Computed values

PBE+D3(BJ) predicts that tetragonal SnCdO2 (P4/nmm) (remark: doubtful) has a c-axis length of 7.904 angstrom.

DFT (PBE) gives rhombohedral NaLiNb2O6 (R3) (+0.8% (11-20) biaxial strain) a c-axis length of 14.13 angstrom, a mass per unit volume of 4.337 g cm⁻³, a mean nearest-neighbour (NN) spacing of 1.957 angstrom, a shortest Na nearest-neighbour distance of 2.348 angstrom, a maximum first-shell bond length around sodium of 2.542 angstrom and a strain along the (11-20) plane normal of -0.482 %.

In experiments on unstrained Mg (HCP, P63/mmc), the density is 1.74 g/cm³ (298 K). In experiments on unstrained Mg (hcp, P63/mmc), a = 3.203, c = 5.2 Å. DFT (PBEsol) predicts that hcp Mg (P63/mmc) (+3% biaxial strain in the (10-10) plane) has a c-axis length of 5.244 angstrom, a mass per unit volume of 1.738 g cm⁻³, a mean nearest-neighbour (NN) spacing of 3.158 angstrom, a shortest Mg nearest-neighbour distance of 3.158 angstrom, a maximum first-shell bond length around magnesium of 3.282 angstrom and a strain along the (10-10) plane normal of -2.240 %.

DFT (PBE) predicts that tetragonal Yb2SO (P4/mmm) (-1% (001) biaxial strain) has a c-axis length of 5.286 angstrom, a mass per unit volume of 9.202 g cm⁻³, a maximum first-shell bond length around oxygen of 2.643 angstrom and a strain along the (001) plane normal of 0.247 %.

r2SCAN meta-GGA predicts that tetragonal Sr2FeTaO6 (P4/mmm) (+0.5% strain applied along the [100] axis) has a c-axis length of 8.088 angstrom, a mass per unit volume of 6.621 g cm⁻³, a mean nearest-neighbour (NN) spacing of 2.109 angstrom, a shortest O nearest-neighbour distance of 1.955 angstrom, a maximum first-shell bond length around oxygen of 2.089 angstrom and an average strain perpendicular to the loading direction of -0.120 %.

DFT (PBEsol) gives tetragonal HgAu2N (P4/mmm) (remark: doubtful) a c-axis length of 5.037 angstrom and a mean Hg-site bond distance (CN = 2) of 2.519 angstrom.

DFT (PBEsol) gives tetragonal GaAl2 (I4/mmm) (+1.6% strain applied along the [100] axis) (remark: doubtful: the k-mesh, or the interpolation on it, may be too coarse) a c-axis length of 11.64 angstrom, a mass per unit volume of 4.082 g cm⁻³, a mean nearest-neighbour (NN) spacing of 2.836 angstrom, a shortest Ga nearest-neighbour distance of 2.852 angstrom, a maximum first-shell bond length around gallium of 2.972 angstrom and an average strain perpendicular to the loading direction of -0.346 %.

DFT (PBEsol) gives tetragonal Mn3Co3Sn2 (P4mm) (+0.75% strain applied along the [100] axis) (remark: not the ground state) a c-axis length of 7.146 angstrom, a mass per unit volume of 9.135 g cm⁻³, a mean nearest-neighbour (NN) spacing of 2.575 angstrom, a shortest Mn nearest-neighbour distance of 2.538 angstrom, a maximum first-shell bond length around manganese of 2.720 angstrom and an average strain perpendicular to the loading direction of -0.273 %.

DFT (PBEsol) gives GaAlB3N5 (R3m) (+1.5% biaxial strain in the (11-20) plane) a c-axis length of 35.09 angstrom, a mass per unit volume of 4.134 g cm⁻³, a mean nearest-neighbour (NN) spacing of 1.636 angstrom, a shortest Ga nearest-neighbour distance of 1.841 angstrom, a maximum first-shell bond length around gallium of 1.919 angstrom and a strain along the (11-20) plane normal of -0.795 %.

DFT (PBEsol) gives hexagonal TaNbC2 (P-6) (-1% (10-10) biaxial strain) a c-axis length of 5.946 angstrom, a mass per unit volume of 10.43 g cm⁻³, a mean nearest-neighbour (NN) spacing of 2.148 angstrom, a shortest Nb nearest-neighbour distance of 2.168 angstrom, a maximum first-shell bond length around niobium of 2.198 angstrom and a strain along the (10-10) plane normal of 1.391 %.

When unstrained CdGa2Se4 (I-4) is measured, a = 5.743, c = 10.756 Å (structure refinement). When unstrained CdGa2Se4 (defect chalcopyrite, I-4) is measured, the density is 5.32 g/cm³. r2SCAN meta-GGA gives defect chalcopyrite cadmium gallium selenide (I-4) (-1% (110) biaxial strain) a c-axis length of 10.71 angstrom, a mass per unit volume of 5.227 g cm⁻³, a mean nearest-neighbour (NN) spacing of 2.449 angstrom, a shortest Cd nearest-neighbour distance of 2.649 angstrom, a maximum first-shell bond length around cadmium of 2.657 angstrom and a strain along the (110) plane normal of 0.691 %.

In experiments on unstrained CuInTe2 (chalcopyrite, I-42d), the density is 6.02 g/cm³. In experiments on unstrained CuInTe2 (tetragonal, I-42d), a = 6.179, c = 12.36 Å. DFT (PBEsol) predicts that chalcopyrite copper indium telluride (+1.5% (100) biaxial strain) has a c-axis length of 12.58 angstrom, a mass per unit volume of 6.013 g cm⁻³, a mean nearest-neighbour (NN) spacing of 2.631 angstrom, a shortest In nearest-neighbour distance of 2.827 angstrom, a maximum first-shell bond length around indium of 2.827 angstrom and a strain along the (100) plane normal of -1.859 %.

As measured, unstrained LiAlO2 (α, NaHF2 type, R-3m) has a = 2.801, c = 14.214 Å. As measured, unstrained LiAlO2 (α, R-3m) has a density of 3.41 g/cm³. DFT-LDA gives alpha-LiAlO2 (R-3m) (+1% biaxial strain in the (11-20) plane) a c-axis length of 14.11 angstrom, a mass per unit volume of 3.457 g cm⁻³, a mean nearest-neighbour (NN) spacing of 1.947 angstrom, a shortest Li nearest-neighbour distance of 2.087 angstrom, a maximum first-shell bond length around lithium of 2.099 angstrom and a strain along the (11-20) plane normal of -0.282 %.

DFT (PBEsol) gives Cd3S2Se (P3m1) (-2% biaxial strain in the (10-10) plane) a c-axis length of 20.02 angstrom, a mass per unit volume of 5.264 g cm⁻³, a mean nearest-neighbour (NN) spacing of 2.522 angstrom, a shortest S nearest-neighbour distance of 2.503 angstrom, a maximum first-shell bond length around sulfur of 2.529 angstrom and a strain along the (10-10) plane normal of 2.296 %.

Measurements on unstrained Ba2Zr6BCl17 (I4/m) find a = 11.473, c = 9.881 Å (diffraction). DFT (PBEsol) predicts that tetragonal Ba2Zr6BCl17 (I4/m) (-1.2% (110) biaxial strain) has a c-axis length of 9.728 angstrom, a mass per unit volume of 3.761 g cm⁻³, a mean nearest-neighbour (NN) spacing of 2.521 angstrom, a shortest Zr nearest-neighbour distance of 2.280 angstrom, a maximum first-shell bond length around zirconium of 2.645 angstrom and a strain along the (110) plane normal of 0.624 %.

r2SCAN meta-GGA gives hexagonal LaThRu6B4 (P6/mmm) (-3% (10-10) biaxial strain) a c-axis length of 5.926 angstrom, a mass per unit volume of 10.81 g cm⁻³, a mean nearest-neighbour (NN) spacing of 2.307 angstrom, a shortest Ru nearest-neighbour distance of 2.173 angstrom, a maximum first-shell bond length around ruthenium of 2.189 angstrom and a strain along the (10-10) plane normal of 2.667 %.